Crystal  Symmetry  Case  experimental value  Functional  Remark  Result
RuRhAgTi  F-43m  -  -  DFT (PBEsol)  -  density of states within about 0.2 eV of the Fermi level 1.317 states/eV per atom; mean Fermi velocity 2.260 10⁵ m/s; shear modulus (Hill average) 35.60 GPa; Young's modulus (Hill average) 101.1 GPa; elastic constant C11 221.6 GPa; elastic constant C12 205.8 GPa
CsCl-type AlSc  -  -  -  DFT (PBEsol)  -  density of states within about 0.2 eV of the Fermi level 0.397 states/eV per atom; mean Fermi velocity 4.575 10⁵ m/s; Drude plasma energy (mean over directions) 3.495 eV; resistivity times mean free path, ρλ (mean over directions) 19.95 10⁻¹⁶ Ω m²
Cu2PdH2  I4/mmm  -  -  AM05  -  density of states within about 0.2 eV of the Fermi level 0.247 states/eV per atom
Heusler LiPd2Ge  Fm-3m  -1% uniaxial strain along [001]  -  DFT (PBE)  -  density of states within about 0.2 eV of the Fermi level 0.465 states/eV per atom; mean Fermi velocity 6.918 10⁵ m/s; energy relative to the unstrained cell -0.025 meV/atom; uniaxial stress, positive in tension -0.065 GPa
TiP  P63/mmc  -  -  DFT (r2SCAN)  -  density of states within about 0.2 eV of the Fermi level 0.694 states/eV per atom; Drude plasma energy (mean over directions) 3.974 eV; Drude plasma energy (in the basal plane) 3.575 eV; Drude plasma energy (along c) 4.670 eV; resistivity times mean free path, ρλ (mean over directions) 11.64 10⁻¹⁶ Ω m²; resistivity times mean free path, ρλ (in the basal plane) 14.24 10⁻¹⁶ Ω m²
B2 ZrRu  Pm-3m  at 4 GPa  -  DFT (r2SCAN)  -  density of states within about 0.2 eV of the Fermi level 0.257 states/eV per atom; mean Fermi velocity 7.658 10⁵ m/s
A15 Nb3Sn  Pm-3n, no. 223  -  -  DFT (PBE)  -  density of states within about 0.2 eV of the Fermi level 1.438 states/eV per atom
MoRuSi  F-43m, no. 216  -  -  DFT (LDA)  -  density of states within about 0.2 eV of the Fermi level 0.174 states/eV per atom; mean Fermi velocity 3.749 10⁵ m/s; shear modulus (Hill average) 82.59 GPa; Young's modulus (Hill average) 222.1 GPa; elastic constant C11 317.8 GPa; elastic constant C12 198.2 GPa
AgAl  R-3m, no. 166  -  -  DFT (LDA)  -  density of states within about 0.2 eV of the Fermi level 0.275 states/eV per atom
Si4TiV  F222, no. 22  in the HfTiSi4 lattice  -  DFT (PBEsol)  -  density of states within about 0.2 eV of the Fermi level 0.370 states/eV per atom; Drude plasma energy (mean over directions) 3.552 eV; resistivity times mean free path, ρλ (mean over directions) 20.30 10⁻¹⁶ Ω m²
AgNi2Sn  Fm-3m, no. 225  -  -  DFT (LDA)  -  density of states within about 0.2 eV of the Fermi level 0.513 states/eV per atom; mean Fermi velocity 6.715 10⁵ m/s; shear modulus (Hill average) 36.81 GPa; Young's modulus (Hill average) 103.2 GPa; elastic constant C11 187.3 GPa; elastic constant C12 170.7 GPa
Ir3Si  Pm-3m  on the lattice of Ni3Si  -  DFT (PBE)  -  density of states within about 0.2 eV of the Fermi level 0.695 states/eV per atom
Mo2N2TaW  P4mm, no. 99  -  -  DFT (PBE)  -  density of states within about 0.2 eV of the Fermi level 0.360 states/eV per atom
Ga2LiSn  Fm-3m, no. 225  -  -  DFT (PBEsol)  doubtful  density of states within about 0.2 eV of the Fermi level 0.506 states/eV per atom; mean Fermi velocity 8.438 10⁵ m/s
Ag2GeIn  P4/mmm, no. 123  -  -  r²SCAN+rVV10+SOC  -  density of states within about 0.2 eV of the Fermi level 0.315 states/eV per atom; mean Fermi velocity 11.03 10⁵ m/s
CVZr  R3m, no. 160  in the ZrTiC lattice  -  revPBE  -  density of states within about 0.2 eV of the Fermi level 0.924 states/eV per atom; mean Fermi velocity 2.696 10⁵ m/s
NiAs-type IrSn  P63/mmc, no. 194  (0001)-plane biaxial strain: +1.6%  -  DFT (r2SCAN)  -  density of states within about 0.2 eV of the Fermi level 0.408 states/eV per atom; mean Fermi velocity 7.753 10⁵ m/s; Drude plasma energy (mean over directions) 6.293 eV; Drude plasma energy (in the basal plane) 6.799 eV; Drude plasma energy (along c) 5.136 eV; resistivity times mean free path, ρλ (mean over directions) 11.13 10⁻¹⁶ Ω m²
L12 LaPd3  Pm-3m  -  -  rev-vdW-DF2  -  density of states within about 0.2 eV of the Fermi level 0.241 states/eV per atom
P2Zr  P6/mmm, no. 191  -  -  DFT (LDA)  -  density of states within about 0.2 eV of the Fermi level 0.604 states/eV per atom; mean Fermi velocity 7.041 10⁵ m/s
Heusler TiRu2Al  Fm-3m  on the lattice of WRu2Al  -  PBE+SOC  -  density of states within about 0.2 eV of the Fermi level 0.887 states/eV per atom; mean Fermi velocity 3.250 10⁵ m/s
TaW3  Cmmm, no. 65  -  -  rev-vdW-DF2  -  density of states within about 0.2 eV of the Fermi level 0.389 states/eV per atom; mean Fermi velocity 7.432 10⁵ m/s
Nb  Im-3m, no. 229  -  -  revPBE  -  density of states within about 0.2 eV of the Fermi level 1.482 states/eV per atom; mean Fermi velocity 5.725 10⁵ m/s
AgLi  I41/amd  -  -  DFT (r2SCAN)  -  density of states within about 0.2 eV of the Fermi level 0.311 states/eV per atom; mean Fermi velocity 9.197 10⁵ m/s
ε-TiH2  I4/mmm  -  -  DFT (PBE)  -  density of states within about 0.2 eV of the Fermi level 0.403 states/eV per atom; mean Fermi velocity 2.400 10⁵ m/s; shear modulus (Hill average) 22.18 GPa; Young's modulus (Hill average) 63.21 GPa; elastic constant C11 217.6 GPa; elastic constant C12 104.9 GPa
CsCl-type AlRu  -  P = 3 GPa  AlRu (Pm-3m) at ambient pressure: shear modulus 106 GPa (polycrystal, experimental column of Table 8); AlRu (B2, Pm-3m) at ambient pressure: Young's modulus 267 GPa  DFT (PBEsol)  -  density of states within about 0.2 eV of the Fermi level 0.758 states/eV per atom; mean Fermi velocity 5.775 10⁵ m/s; shear modulus (Hill average) 121.8 GPa; Young's modulus (Hill average) 311.3 GPa; elastic constant C11 359.8 GPa; elastic constant C12 170.4 GPa
NbMo3N4  P-6m2  -  -  DFT (r2SCAN)  -  density of states within about 0.2 eV of the Fermi level 0.331 states/eV per atom; shear modulus (Hill average) 229.2 GPa; Young's modulus (Hill average) 566.6 GPa; elastic constant C11 618.9 GPa; elastic constant C12 193.7 GPa; elastic constant C13 216.6 GPa
fcc Zr  -  -  -  PW91  -  density of states within about 0.2 eV of the Fermi level 1.421 states/eV per atom; mean Fermi velocity 5.110 10⁵ m/s
B2 CuPd  -  -  -  DFT (LDA)  doubtful  density of states within about 0.2 eV of the Fermi level 0.703 states/eV per atom
Li  Im-3m  -1.6% biaxial strain in the (001) plane  unstrained Li (Im-3m): plasma energy 6.4 eV (by fitting optical data), plasma energy 6.4 eV (Drude fit to optical data)  WC  -  density of states within about 0.2 eV of the Fermi level 0.481 states/eV per atom; mean Fermi velocity 8.381 10⁵ m/s; Drude plasma energy (mean over directions) 6.727 eV; Drude plasma energy (in the basal plane) 6.742 eV; Drude plasma energy (along c) 6.697 eV; resistivity times mean free path, ρλ (mean over directions) 9.423 10⁻¹⁶ Ω m²
ordered Ta0.5Nb0.5N  P-3m1, no. 164  -  -  DFT (LDA)  -  density of states within about 0.2 eV of the Fermi level 0.187 states/eV per atom
LuTl3  Pm-3m, no. 221  in the LuIn3 lattice  -  PW91  doubtful  density of states within about 0.2 eV of the Fermi level 0.411 states/eV per atom; mean Fermi velocity 7.796 10⁵ m/s
211 MAX phase AlCTi2  -  (0001)-plane biaxial strain: +1.5%  -  WC  -  density of states within about 0.2 eV of the Fermi level 0.329 states/eV per atom